Computed values

According to vdW-DF3-opt2, Cs2SO4 [Pnma] has a V/N of 19.7 Å3/atom. In the lab, Cs2SO4 (Pnma) shows a volume of 20.13 Å³/atom (diffraction).

According to vdW-DF2, orthorhombic SbO2 [Pna21] has an enthalpy of formation of -1.43 eV atom⁻¹. Experiment gives it a formation enthalpy of -907.5 kJ/mol for Sb2O4, or -1.568 eV/atom (cervantite, 298.15 K).

At the HSE06+D3 level, lillianite (Pb3Bi2S6) shows a unit cell dimension a of 4.036 Å, a b-axis lattice constant of 13.214 Å and a unit cell dimension c of 20.436 Å. Experimentally, Pb3Bi2S6 (Cmcm) has a = 4.09, b = 13.58, c = 20.51 Å (diffraction, on the paper's own axes).

According to r²SCAN0, Mo2S3 [P21/m] has a magnetization M of 0.17 Bohr magnetons per atom.

According to BEEF-vdW, wurtzite InN has a polycrystalline shear modulus G of 52.9 GPa, an isotropic modulus of elasticity E of 138 GPa, an isotropic Poisson's ratio of 0.301, an elastic stiffness constant C11 of 193 GPa, an elastic stiffness constant C12 of 86.5 GPa and an elastic stiffness constant C13 of 69.8 GPa. Measurements on it find a C12 of 104 GPa (298 K). Measurements on InN (P63mc) find a C11 of 225 GPa (film, grazing-incidence inelastic x-ray scattering) and a C13 of 108 GPa (film, grazing-incidence inelastic x-ray scattering).

At the B3LYP level, C40 TaSi2 [P6422] shows a V/N of 14.9 Å3/atom. As measured, it has a volume of 14.47 Å³/atom (diffraction).

At the r²SCAN0 level, chalcopyrite MgSiP2 shows a computed band gap Eg of 2.80 eV. As measured, it has a band gap of 2.03 eV (chalcopyrite).

According to B3LYP, α-Al2O3 has a high-frequency dielectric constant ε∞ of 3.00. As measured, it has an electronic permittivity of 3.1 (single crystal, 300 K).

According to r²SCAN+D4, tetragonal Sr2ZnSn2OS6 [P-421m] has an enthalpy of formation of -1.43 eV atom⁻¹.

According to RPBE, hexagonal GaN has an elastic stiffness constant C33 of 337 GPa, an elastic stiffness constant C44 of 87.0 GPa and an elastic stiffness constant C66 of 102 GPa. In the lab, it shows a C33 of 398 GPa (wurtzite, single crystal, bulk), a C44 of 105 GPa (single crystal, 300 K) and a C66 of 123 GPa.

At the BEEF-vdW, with its ensemble's spread level, cubic La2O3 [Ia-3] shows an enthalpy of formation of -3.48 eV atom⁻¹. In the lab, La2O3 (trigonal, P-3m1) shows a formation enthalpy of -3.717 eV/atom.

According to HSEsol, gamma-Ge3N4 [Fd-3m] has a computed band gap Eg of 3.45 eV.

According to B3LYP, monoclinic SrHI3O9 [P21/c] (using the r²SCAN-relaxed structure) has a computed min. direct gap of 4.95 eV.

According to HSE06+D3, VOCl [Pmmn] (remark: in its own antiferromagnetic order) has a magnetization M of 0.00 Bohr magnetons per atom.

According to r²SCAN+D3, anglesite (PbSO4) [Pnma] has a high-frequency dielectric constant ε∞ of 3.56.

According to PBE0, triclinic Fe2B2O5 [P-1] (remark: in its own antiferromagnetic order) has a magnetization M of 0.00 Bohr magnetons per atom.